Nb2TaP3 (P-3m1) was studied in PET-OMAD-S (machine-learned potential) (remark: without LO-TO splitting), where its highest optical phonon frequency at Γ equals 377 cm⁻¹.
Within DFT (PBEsol), delta-YH2 (Fm-3m) is found to have an atomic volume of 11 Å3/atom. When it is measured, the volume is 11.71 Å³/atom (diffraction).
Cu2O (Pn-3m) (+1.5% uniaxial strain along [111]) was studied in PET-MAD-S 1.6 (machine-learned potential) (remark: without LO-TO splitting), where its highest optical phonon frequency at Γ equals 663 cm⁻¹. In the lab, unstrained Cu2O (cuprite, Pn-3m) shows a highest zone-centre phonon of 605 cm⁻¹ (single crystal, infrared reflectance with Kramers-Kronig transformation).
AlYN2 (P4/mmm) was studied in SevenNet-0 (machine-learned potential), where its polycrystalline shear modulus in the Voigt-Reuss-Hill approximation equals 99.35 GPa, its Young's modulus (Voigt–Reuss–Hill average) equals 255.1 GPa, its elastic tensor component C11 equals 319.7 GPa, its elastic tensor component C12 equals 114.1 GPa, its elastic tensor component C13 equals 144.0 GPa and its elastic tensor component C33 equals 331.7 GPa.